DFT results

## CsRbHg4As2 in Pmm2
AM05 results
remark: doubtful: it includes the strain energy of another functional's geometry
formation energy: -0.12 eV/atom

## GaAl4As5 in I-4m2, -1% uniaxial strain along [110]
r²SCAN+rVV10 results
electron effective mass: 0.33 m_e

## In5GaP3Sb3 in P3m1
WC results
computed band gap: 0.00 eV

## Ca3PbH2 in Cmcm
DFT-r2SCAN results
bulk modulus: 37 GPa

## GaAl5P5As in P3m1, -2.4% biaxial strain in the (0001) plane
DFT-r2SCAN results
hole mass (harmonic mean over directions): 0.392 m_e
energy relative to the unstrained cell: 15.65 meV/atom
mean in-plane stress, positive in tension: -5.145 GPa

## B19 VPt, +3.6% uniaxial strain along [100]
TM results
remark: doubtful: the average over energy may be far from the value at the Fermi level itself, and can even change the other way
density of states within about 0.2 eV of the Fermi level: 1.029 states/eV per atom

## CH4N2Se in Pmc21, +3.6% shear strain between [100] and [001]
rVV10 results
energy relative to the unstrained cell: 0.075 meV/atom
shear stress: 0.035 GPa

## ZnSnAs2 in Cm
DFT-PBEsol results
remark: doubtful: it relaxed to a cell whose proportions differ from the given one's by over 8%
density of states within about 0.2 eV of the Fermi level: 0.071 states/eV per atom

## BaAgTeF in P4/nmm
DFT-r2SCAN results
computed smallest direct gap: 2.053 eV

## WTi2SiC4 in P3m1
DFT-r2SCAN results
computed band gap: 0.00 eV

## FeCoB2 in Amm2
AM05 results
density of states within about 0.2 eV of the Fermi level: 0.700 states/eV per atom
mean Fermi velocity: 1.975 10⁵ m/s
spin polarisation near the Fermi level: -32.18 %
largest spin moment on one atom: 0.814 μB

## AgZnPO4 in I-4
DFT-r2SCAN results
remark: doubtful
hole mass (harmonic mean over directions): 1.901 m_e

## CdTiO3 in I4/mcm
vdW-DF-C09 results
electron effective mass: 0.32 m_e

## RbPrSe2 in R-3m, at 2 GPa
DFT-PBEsol results
volume: 30.0 Å³/atom
expt.: RbPrSe2 (R-3m) at ambient pressure: volume = 32.34 Å³/atom (153 K, diffraction)

## Pt in R-3m, -1% biaxial strain in the (0001) plane
DFT-r2SCAN results
lattice constant a: 2.720 Å
lattice constant c: 21.39 Å
density: 21.27 g/cm³
mean distance to the nearest neighbour: 2.720 Å
shortest distance from Pt to its first shell of neighbours: 2.720 Å
longest distance from Pt to its first shell of neighbours: 2.862 Å
expt.: unstrained Pt (Fm-3m): density = 21.37 g/cm³ (298 K)

## AuCl3 in P21/c, at 8 GPa
PBE0@PBE results
computed band gap: 2.87 eV

## CuAgCdSiSe2Te2 in Aem2
DFT-r2SCAN results
electron effective mass: 0.10 m_e

## KNaThCl6 in Cm
N12-SX results
computed band gap: 6.60 eV

## Cs4Ag2PBi in Amm2
DFT-PBEsol results
lowest optical phonon at the zone centre (negative if imaginary): 33.56 cm⁻¹
onset of strong absorption (10 per μm): 1.691 eV
reflectance at 589 nm: 38.73 %
refractive index at 589 nm: 3.793
extinction coefficient at 589 nm: 1.338
refractive index at 193 nm: 1.032

## CaFeIrGe2 in I-4m2, +1.5% biaxial strain in the (100) plane
LAK results
density of states within about 0.2 eV of the Fermi level: 0.447 states/eV per atom
spin polarisation near the Fermi level: -0.34 %
largest spin moment on one atom: 3.032 μB

## NaMnO2 in P2/c, +1.5% uniaxial strain along [001]
HLE17 results
largest spin moment on one atom: 3.804 μB
expt.: unstrained NaMnO2 (C2/m): ordered moment = 2.92 μB (for Mn, neutron powder diffraction)

## Al8GaSi in P1
GAM results
volume: 14.9 Å³/atom

## Gd3S2F4 in I4/mmm, +3% uniaxial strain along [001], other dimensions held
DFT-PBEsol results
remark: doubtful: the average over energy may be far from the value at the Fermi level itself, and can even change the other way
density of states within about 0.2 eV of the Fermi level: 2.716 states/eV per atom

## Ta3Sn in Pm-3n, at 4 GPa
DFT-r2SCAN results
volume: 18.2 Å³/atom
expt.: Ta3Sn (Pm-3n) at ambient pressure: volume = 18.36 Å³/atom (diffraction)

## EuCa2Sn4 in Immm
DFT-HSE06 results
longitudinal speed of sound in a polycrystal: 3.310 km/s
transverse speed of sound in a polycrystal: 1.746 km/s
elastic Debye temperature: 184.3 K

## ZrPtS3Se in Pm
rev-vdW-DF2 results
formation energy: -0.98 eV/atom

## TiMnGaC in P-6m2
DFT-PBEsol results
formation energy: -0.52 eV/atom

## FeNiAl2 in P4/mmm
DFT-HSE06 results
density of states within about 0.2 eV of the Fermi level: 0.231 states/eV per atom
mean Fermi velocity: 6.984 10⁵ m/s

## InSbSe2 in R-3m
DFT-PBEsol results
lattice constant a: 4.163 Å
lattice constant c: 20.89 Å
density: 6.269 g/cm³
mean distance to the nearest neighbour: 2.938 Å

## orthorhombic BaSi2
DFT-r2SCAN results
volume: 29.5 Å³/atom
expt.: volume = 29.03 Å³/atom (diffraction)

## NbAu in P4/mmm
PET-OMat-S (machine-learned potential) results
remark: without LO-TO splitting
highest zone-center phonon: 176 cm-1

## TaPd6Al in P4/mmm, -1% uniaxial strain along [001]
DFT-r2SCAN results
lattice constant a: 3.924 Å
lattice constant c: 7.719 Å
density: 11.82 g/cm³
mean distance to the nearest neighbour: 2.748 Å
shortest distance from Ta to its first shell of neighbours: 2.745 Å
longest distance from Ta to its first shell of neighbours: 2.775 Å